First-principles data

NaFeN (P63mc) (-1% biaxial strain in the (10-10) plane) was studied in PBE, where its lattice parameter c equals 9.773 Å, its mass per unit volume equals 4.040 g/cm^3, its nearest-neighbor distance averaged over all atoms equals 2.056 Å, its shortest bond length from Fe to its first coordination sphere equals 1.793 Å, its maximum first-shell bond length around iron equals 1.798 Å and its (10-10) out-of-plane strain equals 0.619 %.
When unstrained Ta3AlC2 (P63/mmc) is measured, a = 3.09, c = 19.135 Å (293 K, diffraction) and the density is 12.2 g/cm³ (theoretical density from lattice parameters). Ta<sub>3</sub>AlC<sub>2</sub> MAX phase (+0.75% (10-10) biaxial strain) was studied in PBEsol, where its lattice parameter c equals 19.29 Å, its mass per unit volume equals 12.44 g/cm^3, its nearest-neighbor distance averaged over all atoms equals 2.295 Å, its shortest bond length from Al to its first coordination sphere equals 2.865 Å, its maximum first-shell bond length around aluminum equals 3.099 Å and its (10-10) out-of-plane strain equals -0.398 %.